DFT results

Within GW (G₀W₀@HSE06), wurtzite-derived cadmium germanium nitride is found to have a calculated VBM–CBM gap of 2.71 eV.
Within HSE, rhombohedral Ca7Zr(BO3)6 (R-3) is found to have a calculated VBM–CBM gap of 6.19 eV.
orthorhombic Sr(OH)2·H2O (Pmc2_1) was studied in HSE, where its calculated VBM–CBM gap equals 6.33 eV.
hexagonal germanium(IV) oxide was studied in r²SCAN, where its calculated VBM–CBM gap equals 4.22 eV. In experiments on it, the band gap is 6.6 eV (hexagonal, quartz type).
rhombohedral thallium bismuth diselenide (TlBiSe2) (R-3m) was studied in QSGW, where its calculated VBM–CBM gap equals 0.72 eV.
tetragonal AgMg2InTe4 (I-42m) was studied in HSE, where its calculated VBM–CBM gap equals 2.06 eV.
SbAsSe3 (Pnma) was studied in r2SCAN+rVV10, where its calculated VBM–CBM gap equals 0.61 eV.
Within HSE, orthorhombic CsVOF3 (Pbam) is found to have a calculated VBM–CBM gap of 4.34 eV.
Within an optimally tuned hybrid with spin-orbit coupling, orthorhombic KLi2As (Pmmn) is found to have a calculated VBM–CBM gap of 1.91 eV.
Within r²SCAN, tetragonal anhydrous beryllium sulfate (BeSO4) (I-4) is found to have a calculated VBM–CBM gap of 7.89 eV.
TaGe2 (P6222) was studied in GGA-PBEsol, where its calculated VBM–CBM gap equals 0.00 eV. As measured, it has a band gap of 0 eV (C40, a metal, no gap).
Ruddlesden–Popper antiperovskite Li7O2Br3 was studied in r²SCAN, where its calculated VBM–CBM gap equals 5.28 eV.
Within HSE, hexagonal silicon monophosphide (SiP) (P6_3/mmc) is found to have a calculated VBM–CBM gap of 1.23 eV. Experimentally, SiP (Cmc21) has a band gap of 1.71 eV.
tetragonal CaBeAsF (P4/nmm) was studied in HSE, where its calculated VBM–CBM gap equals 1.81 eV.
Within HSE, monoclinic YIn3N4 (Cm) is found to have a calculated VBM–CBM gap of 1.31 eV.
Within r²SCAN, antiperovskite Co3SnC (Pm-3m) is found to have a calculated VBM–CBM gap of 0.00 eV.
Within DD-r2SCANH, monoclinic C4H4N8 (P2_1/c) is found to have a calculated VBM–CBM gap of 4.72 eV.
Within r2SCAN+rVV10, tetragonal cuprous azide (CuN3) (I4_1/amd) is found to have a calculated VBM–CBM gap of 1.08 eV. When CuN3 (I41/a) is measured, the band gap is 4.17 eV.
Within HSE, orthorhombic ordered Sn0.5Ge0.5Se (Pmc2_1) is found to have a calculated VBM–CBM gap of 1.13 eV.
Within HSE, monoclinic SbO(PO4) (C2/c) is found to have a calculated VBM–CBM gap of 4.84 eV.
tetragonal Th4Pd15Cd (P4/mmm) was studied in HSE, where its calculated VBM–CBM gap equals 0.00 eV.
Within DD-RSH-CAM with spin-orbit coupling, monoclinic GeSi2Se6 (C2/c) is found to have a calculated VBM–CBM gap of 2.45 eV.
triclinic Li2Ca4Si4O13 (P-1) was studied in HSE, where its calculated VBM–CBM gap equals 6.10 eV.
Within HSE, rhombohedral Ca2InSbO6 (R3) is found to have a calculated VBM–CBM gap of 3.95 eV. Experimentally, Ca2InSbO6 (P21/c) has a band gap of 4.5 eV (powder, diffuse reflectance).
trigonal NaLiCdO2 (P3m1) was studied in HSE, where its calculated VBM–CBM gap equals 2.44 eV.
CuCdVO4 (Cmcm) was studied in r²SCAN, where its calculated VBM–CBM gap equals 1.19 eV.
Within HSE, monoclinic Li6Zr2O7 (C2/c) is found to have a calculated VBM–CBM gap of 5.71 eV.
CuAu-ordered In0.5Ga0.5P was studied in GW (G₀W₀@HSE06), where its calculated VBM–CBM gap equals 1.99 eV. Experiment gives In0.5Ga0.5P (alloy, F-43m) a band gap of 1.9 eV (298 K, direct, random alloy (disordered Ga/In)).
Within r2SCAN+rVV10, K2NiF4-type dibarium stannate is found to have a calculated VBM–CBM gap of 3.51 eV.
tetragonal magnesium germanium diphosphide (MgGeP2) (I-42d) was studied in an optimally tuned hybrid with spin-orbit coupling, where its calculated VBM–CBM gap equals 2.24 eV. Experimentally, MgGeP2 (sphalerite, F-43m) has a band gap of 2.0 eV.
Within HSE, zinc-blende indium monophosphide is found to have a calculated VBM–CBM gap of 1.42 eV. As measured, it has a band gap of 1.35 eV (cubic (-43m)).
Within G0W0 with spin-orbit coupling, monoclinic Sb2TeSe2 (C2/m) is found to have a calculated VBM–CBM gap of 0.48 eV.